formula, symmetry, case, functional, remark, result, lab value
trigonal tellurium, -, -1.6% (0001) biaxial strain, PBE+D3, without LO-TO splitting, top zone-centre optical mode 115 cm-1, "unstrained Te (crystalline tellurium (helical chains), P3121): highest zone-centre phonon = 144 cm⁻¹ (Raman spectroscopy)"
Ti₃SiO₈, #12, +1% (001) biaxial strain, GW (G0W0 from PBE), -, calculated band gap 2.82 eV, -
zinc-blende ZnS, #216, +1.2% (001) biaxial strain, PBE, -, volume per atom 20.4 A^3/atom, unstrained ZnS (F-43m): volume = 20.51 Å³/atom (diffraction)
Ta₂Nb₂Si₃Ge, #6, -, PBEsol, -, shortest center-to-vertex distance in the Ta coordination polyhedron 2.634 Å; longest Ta bond length in the first coordination shell 3.230 Å, -
B2 LaMg, -, -, r2SCAN, without LO-TO splitting, top zone-centre optical mode 200 cm-1, -
SiC7, P-43m, -, GFN1-xTB (tight binding), -, calculated lowest direct band-gap energy E_dir 4.644 eV, -
MoNbSi₂, #166, keeping the TaNbSi₂ lattice, PBEsol, -, density of states N(E) averaged over approximately EF ± 0.2 eV 0.927 states/eV per atom; mean Fermi speed 3.767 10⁵ m/s, -
Ga₃AlAs₄, #25, +2% axial strain in the [100] direction, PET-OMAD-S (machine-learned potential), -, volume per atom 23.0 A^3/atom, -
LaYSc2O6, P3m1, -, PBE, doubtful, hole effective mass (harmonic mean over directions) 1.264 m_e, -
CaCoNiAs2, I-4m2, +2% biaxial strain in the (110) plane, PBE, -, density of states N(E) averaged over approximately EF ± 0.2 eV 0.728 states/eV per atom; degree of spin polarisation around EF -28.45 %; highest spin moment of any atom 0.709 μ_B, -
RbScCuN2, P-4m2, -, PBE+D2, -, density of states N(E) averaged over approximately EF ± 0.2 eV 0.698 states/eV per atom, -
HgAlInTe₂Se₂, #5, -, PBE+D4, -, hole effective mass (harmonic mean over directions) 0.227 m_e, -
SnSiGe2, P3m1, +3% biaxial strain in the (0001) plane, PBE, -, volume per atom 27.4 A^3/atom, -
Hf₂Pt₂SSe₇, #156, +1.5% (0001) biaxial strain, LDA, -, density of states N(E) averaged over approximately EF ± 0.4 eV 0.165 states/eV per atom, -
MgZn₂S₃, #156, -, PBEsol+D3, -, volume per atom 19.8 A^3/atom, -
HfWN2, P-6m2, -, PET-OMat-S (machine-learned potential), -, lowest optical-branch frequency at the BZ center (negative for an imaginary mode) 114.5 cm-1, -